Simulation summary

We ran PBEsol on ordered Cd₀.₂₅Hg₀.₅Zn₀.₂₅S in Cm (uniaxial strain ε = -0.5% along [100]) and found that its calculated direct band gap is 0.313 eV.
We ran DD-r2SCANH on Ba₃Lu₄O₉ in R3 (uniaxial strain ε = +0.75% along [11̄00]) and found that its calculated direct band gap is 6.038 eV. Experimentally, unstrained Ba3Lu4O9 (R3) has a band gap of 5.64 eV (powder, diffuse reflectance).
We ran r²SCAN on K2TeBr4I2 in I4/m and found that its calculated direct band gap is 2.351 eV.
When Na₇BiO₆ in R3 is calculated with GW (G₀W₀@r2SCAN), the calculated direct band gap is 3.341 eV.
When Sc2GaAlN4 in I-4 (+1.6% biaxial strain in the (001) plane) is calculated with HSE06, the calculated direct band gap is 4.221 eV.
We ran HSE06 on BeZn₂S₃ in Imm2 (external pressure of 6 GPa) and found that its calculated direct band gap is 4.246 eV.
We ran HSE06 on RbHS in I4/m (with the lattice vectors of CsHS) and found that its calculated direct band gap is 4.027 eV.
We ran PBEsol on CsGaF₄ in P4/mmm and found that its calculated direct band gap is 5.276 eV.
When Sc₃InS₆ in R3 is calculated with GW (G₀W₀@HSE06), the calculated direct band gap is 3.412 eV.
When YSc2InN4 in Pmmm (+1.5% biaxial strain in the (010) plane) is calculated with WC, the calculated direct band gap is 0.582 eV.
When GeSiO4 in I41md (-1% uniaxial strain along [110]) is calculated with GW (G₀W₀@r2SCAN), the calculated direct band gap is 6.136 eV.
When Ge₃Se₄O₂ in P1 (-2.4% (010) biaxial strain) is calculated with LDA, the calculated direct band gap is 1.282 eV.
We ran HSE06 on ordered Mg₀.₅Zn₀.₅S₀.₂₅Se₀.₇₅ in P3m1 ([112̄0] axis strained by +2%, remaining dimensions unchanged) and found that its calculated direct band gap is 2.587 eV.
We ran DD-r2SCANH on rutile GeO2 in P42/mnm and found that its calculated direct band gap is 4.697 eV. As measured, GeO2 (P42/mnm) has an optical gap of 5.35 eV (rutile, direct-allowed transition).
When ordered HfS₁.₅Se₀.₅ in Pm (biaxially strained by -2.25% in the (100) plane, cell otherwise fixed) is calculated with HSE06+D3, the calculated direct band gap is 1.367 eV, the ΔE vs. the undeformed cell is 13.25 meV atom⁻¹ and the mean in-plane stress σ∥ (positive = tensile) is -4.061 GPa.
We ran HSE06 on ordered BeSe₀.₅Te₀.₅ in I4̄2d (biaxially strained by +2.25% in the (100) plane, cell otherwise fixed) and found that its calculated direct band gap is 3.106 eV.